At the GGA-PBEsol level, CdLi₂SiTe₄ (space group I-4) (applied [100]–[001] shear of +6.75%) shows a calculated smallest direct gap of 1.579 eV.

At the GGA-PBE level, Ba2SnTiO6 (space group Amm2) (+1.5% uniaxial strain along [001]) shows a calculated band gap of 2.27 eV.

According to mBJ, CSiO4 (space group Cmmm) has a hole mass (harmonic mean over directions) of 1.918 m_e.

According to GGA-PBEsol, As₂CrKO₇ (space group C2) ((001) plane strained biaxially by -4.5%) has a lattice constant b of 8.003 Å.

At the GGA-PBEsol level, Zn₃TeO₆ (trizinc tellurate) (space group R3) shows a hole mass (harmonic mean over directions) of 2.049 m_e.

At the rev-vdW-DF2 level, ordered Cd₀.₅Hg₀.₅S (space group P-6m2) shows a volume of 28.3 Å³ per atom.

At the r²SCAN+rVV10 level, C₄NbSi₃ (space group Cmmm) shows a density of states within about 0.2 eV of the Fermi level of 0.191 states/eV per atom.

According to WC, D019 Fe₃Ge (space group P6₃/mmc) has a net magnetic moment of 1.54 μB per atom. When Fe3Ge (P63/mmc) is measured, the saturation moment per atom is 1.637 μB (hexagonal DO19, 5 K, VSM magnetometry).

According to GGA-PBEsol, GaTh₂ (space group I4/mcm) has a lowest optical phonon at the zone centre (negative if imaginary) of 54.44 cm⁻¹.

According to r²SCAN, ordered Cd₀.₅Hg₀.₅Te (space group P3m1) (remark: without LO-TO splitting) has a highest zone-center phonon frequency of 139 cm⁻¹.

According to GGA-PBEsol, Ga₂NSb (space group P3m1) has a volume of 18.0 Å³ per atom.

At the LDA level, an isolated sheet of MoTaTe₄ shows a calculated band gap of 0.00 eV.

At the optB88-vdW level, TiO2-II (space group Pbcn) (+1.6% uniaxial strain along [001]) (remark: doubtful: the differences between the cells may be largely numerical noise or rounding) shows a mean electron effective mass of 1.99 electron masses. Measurements on unstrained TiO2 (anatase, I41/amd) find an electron mass of 1 m_e (smallest effective mass, slightly oxygen-deficient).

According to LDA, InIr₄LiO₈ (space group F-43m) (remark: doubtful: it includes the strain energy of another functional's geometry) has a formation energy of -1.04 eV per atom.

At the GGA-PBEsol level, paraelectric LN (space group R-3c) shows a calculated smallest direct gap of 2.663 eV. Experiment gives LiNbO3 (R3c) a smallest direct gap of 3.8 eV (single crystal, optical absorption).

At the GGA-PBEsol level, SnWO5 (space group Pm) (+1% biaxial strain in the (001) plane) shows a longest distance from O to its first shell of neighbours of 2.152 Å and a strain normal to the (001) plane of -0.137 %.

At the GGA-PBEsol level, AgCuInSn (space group Pm) (3 GPa) shows a volume of 18.8 Å³ per atom.

According to vdW-DF-cx, HfOs (space group Pm-3m) has a volume of 16.9 Å³ per atom. Experiment gives HfOs (Pm-3m) a volume of 16.99 Å³/atom (diffraction).

According to GGA-PBE, ordered In₁.₅Al₀.₅O₃ (space group R3) ((0001) plane strained biaxially by +1.6%) has a lattice constant a of 5.478 Å, a lattice constant c of 14.07 Å, a density of 6.367 g/cm³, a mean distance to the nearest neighbour of 2.033 Å, a shortest distance from O to its first shell of neighbours of 1.952 Å and a longest distance from O to its first shell of neighbours of 2.325 Å.

According to GGA-PBE, Cu₆MoZr (space group Pmm2) has a volume of 13.7 Å³ per atom.

At the GGA-PBEsol level, Tl3BrI2 (space group P4/mmm) shows a density of 7.805 g/cm³, a mean distance to the nearest neighbour of 3.500 Å, a lattice constant a of 4.070 Å, a lattice constant c of 12.16 Å and a mean distance from the Tl site to its first shell of neighbours of 3.694 Å.

According to PET-OMat-S (machine-learned potential), Bi₃Ir (space group Im-3) has a shear modulus (Hill average) of 37.24 GPa, a Young's modulus (Hill average) of 96.02 GPa, an elastic constant C11 of 144.5 GPa, an elastic constant C12 of 41.68 GPa, an elastic constant C44 of 29.94 GPa and a Poisson's ratio (Hill average) of 0.289.

According to PBE+D3(BJ), a sheet of MgZnPI (+3% uniaxial strain in its plane, at right angles to a shortest lattice vector, other dimensions held) (remark: doubtful) has an ionization potential of 3.30 eV.

At the GGA-PBE level, CGe₂Mn₂Pr (space group P4/mmm) shows a formation energy of -0.42 eV per atom.